Calculated properties

Compound  Space group  Method  Remark  Result  expt.
Bi2InSr(100) surface  P4/mmm, #123  r2SCAN+rVV10  perhaps lowered by a distortion  surface formation energy 0.56 J/m²  -
CdZnGe2As4  I-4  r2SCAN meta-GGA  -  average volume per atom 23.9 Å^3/atom  -
CdAlSbSe  R3m  r2SCAN+rVV10  -  conduction-band density of states effective mass 0.13 m_0; DOS effective mass m_d* for holes 1.03 m_0; smallest splitting between the lowest and next conduction bands near the conduction band minimum 1.42 eV; effective electron mass m_n* in the direction of lowest mass 0.11 m_0; electron effective mass in the heaviest direction 0.16 m_0; magnitude of the exchange splitting of the conduction band edge 0.00 eV  -
DyCsSiS4  P2_12_12_1, #19  r2SCAN meta-GGA  -  average volume per atom 27.1 Å^3/atom  volume 26.71 Å³/atom (diffraction)
Ni5O8  R-3m, #166  r2SCAN+U+rVV10  -  maximum local magnetic moment 1.67 μB; magnetization 0.00 T; energy gain of the FM state over the most stable alternative spin configuration -111 meV per magnetic atom  -
PtTi5  Cmmm, #65  r2SCAN meta-GGA  -  net magnetic moment μ 0.00 μ_B/atom  -
CdMg2TeSe2  Cmc2_1, #36  r2SCAN+rVV10  -  bulk modulus K 47 GPa  -
olivine-type Ca2GeS4(201) surface  -  r2SCAN meta-GGA  -  surface formation energy 0.58 J/m²  -